First-principles data

Hg2STe [P-4m2], on the lattice of Cd2STe
functional: Stillinger-Weber (force field)
VRH shear modulus G: 16.33 GPa
Young's modulus (Voigt–Reuss–Hill average): 44.23 GPa
c11: 67.55 GPa
c12: 36.67 GPa
c13: 44.56 GPa
c33: 70.96 GPa

titanium indium aluminum carbide Ti4InAlC2 [P-6m2]
functional: r2SCAN
calculated band gap: 0.00 eV

TaWMoP3 [P3m1]
functional: revTPSS
D(E) averaged from about 0.2 eV below to about 0.2 eV above E_F: 0.424 states/eV per atom

indium gallium aluminum phosphide In2GaAlP4 [P-4m2]
functional: PET-OMat-S+D3(BJ) (machine-learned potential)
VRH shear modulus G: 36.78 GPa
Young's modulus (Voigt–Reuss–Hill average): 94.71 GPa
c11: 131.7 GPa
c12: 32.81 GPa
c13: 58.32 GPa
c33: 106.7 GPa

Zr4CN3 [R-3m], biaxial ε_∥ = +0.75%, (10-10) plane
functional: PBE
D(E) averaged from about 0.2 eV below to about 0.2 eV above E_F: 0.298 states/eV per atom

cubic cesium lead tribromide, biaxial ε_∥ = +1.5%, (001) plane
functional: PBE
harmonic mean of the directional hole effective masses: 0.189 mₑ
mean in-plane stress (negative in compression): 0.646 GPa
expt.: unstrained CsPbBr3 (Pnma): hole mass 0.26 m_e (angle-resolved photoelectron spectroscopy)

intermetallic Lu12FeNi2Al2 [I4/mmm]
functional: PBE
net magnetization: 0.00 μ_B/atom

Sn2PtS5Se, sheet
functional: PBE
remark: doubtful
electron effective mass m*: 0.87 mₑ

SnPbSeTe [P4/mmm]
functional: PET-MAD-S 1.6 (machine-learned potential)
formation enthalpy: -0.43 eV per atom

Sn2Si2Ge3C [Fmm2]
functional: PBE
density of states at the Fermi level: 0.019 states/eV per atom

InB3N2P2 [P2_1/m]
functional: PBE+D3(BJ)
volume: 13.5 Å^3/atom

barium strontium titanium oxide Ba2SrTi3O9 [Cmmm], under 20 GPa pressure
functional: r2SCAN
calculated band gap: 2.40 eV

silver tetrathiophosphate (Ag3PS4) [Pmn2_1]
functional: HSE06@PBE
calculated min. direct gap: 2.267 eV
expt.: optical gap 2.43 eV (at room temperature, by diffuse reflectance)

gallium scandium nitride Ga2ScN3 [P6_3mc], uniaxial strain ∥ [11-20]: +1.6%
functional: PBE
average transverse strain: -0.449 %

lanthanum scandium niobium oxide LaScNb2O8 [I-4], uniaxial strain ∥ [001]: +1.5%
functional: PBEsol
lattice constant a: 5.170 Å
unit cell dimension c: 11.08 Å
crystallographic density D_x: 5.582 g/cm³
mean nearest-neighbor separation: 1.949 Å
shortest Nb–neighbor distance in the first coordination shell: 1.873 Å
longest center-to-vertex distance in the Nb coordination polyhedron: 1.874 Å

Ge5Si2C [P3m1], biaxial ε_∥ = +1%, (0001) plane
functional: LDA
calculated band gap: 0.00 eV

In2Al2BAs5 [Cm], biaxial ε_∥ = -1%, (001) plane
functional: PET-OMat-S+D3(BJ) (machine-learned potential)
volume: 22.4 Å^3/atom

PbSi3C2Ge2 [Cm]
functional: PBEsol
volume: 17.9 Å^3/atom

cubic lanthanum aluminum oxide, uniaxial strain ∥ [110]: -1.5%
functional: CHGNet 0.3.0+D3(BJ) (machine-learned potential)
strain energy per atom: 2.111 meV atom⁻¹
uniaxial normal stress (compression negative): -4.140 GPa

intermetallic Tl3Al [P-6m2], under 0.5 GPa pressure
functional: LDA
remark: doubtful
D(E) averaged from about 0.2 eV below to about 0.2 eV above E_F: 0.338 states/eV per atom

HfSi5N8 [I-4]
functional: PET-MAD-S 1.6 (machine-learned potential)
remark: without LO-TO splitting
maximum zone-center phonon frequency (no LO-TO splitting): 986 cm^-1

cesium yttrium oxide CsYO2 [P6_3/mmc]
functional: PBEsol
crystallographic density D_x: 5.867 g/cm³
mean nearest-neighbor separation: 2.492 Å
lattice constant a: 3.506 Å
unit cell dimension c: 13.50 Å
⟨d⟩ from the Y site to its 6 NNs: 2.312 Å

GeTiO3 [Pm-3m]
functional: MACE-MPA-0 (machine-learned potential)
longitudinal wave speed c_L in a polycrystal: 7.060 km s⁻¹
isotropic aggregate V_S: 3.550 km s⁻¹
elastic-constant Debye temperature T_D: 521.1 K

NaLiTaNbO6 [R3], under biaxial strain of +1.5% in the (0001) plane, other dimensions fixed
functional: HSE06@PBE
calculated min. direct gap: 5.006 eV

GePb3 [P-4m2], at 1 GPa
functional: SCAN
D(E) averaged from about 0.2 eV below to about 0.2 eV above E_F: 0.266 states/eV per atom

tin(IV) sulfide (SnS2) [I-42d], biaxial ε_∥ = -1.2%, (001) plane
functional: PBE
calculated min. direct gap: 1.876 eV
expt.: unstrained SnS2 (CdI2 type (C6), P-3m1): smallest direct gap 2.88 eV (direct transition, optical absorption)

MnBiS2Cl [C2/m]
functional: PBEsol
volume: 21.6 Å^3/atom
expt.: MnBiS2Cl (Pnma): volume 22.68 Å³/atom (diffraction)

La3Sb3V2O14 [P1]
functional: PBE+U
lattice constant a: 7.429 Å
cell length b: 7.429 Å
unit cell dimension c: 7.441 Å

rubidium iron bromide RbFeBr4 [P4/mmm]
functional: SevenNet-l3i5 (machine-learned potential)
formation enthalpy: -0.85 eV per atom

TiAl2N3 [Cmcm]
functional: PBEsol
crystallographic density D_x: 3.867 g/cm³
mean nearest-neighbor separation: 1.930 Å
lattice constant a: 10.24 Å
cell length b: 5.810 Å
unit cell dimension c: 4.154 Å
⟨d⟩ from the Ti site to its 4 NNs: 2.048 Å

Al2AsP [P3m1], biaxial ε_∥ = -1.5%, (10-10) plane
functional: PBE
unit cell dimension c: 6.414 Å
crystallographic density D_x: 3.058 g/cm³
mean nearest-neighbor separation: 2.392 Å
shortest As–neighbor distance in the first coordination shell: 2.434 Å
longest center-to-vertex distance in the As coordination polyhedron: 2.459 Å
ε_⊥ (normal to the (10-10) plane): 0.985 %

Ga2BP3 [Imm2]
functional: PBEsol
lattice constant a: 3.589 Å
cell length b: 10.85 Å
unit cell dimension c: 5.198 Å
crystallographic density D_x: 3.990 g/cm³
mean nearest-neighbor separation: 2.104 Å
shortest Ga–neighbor distance in the first coordination shell: 2.314 Å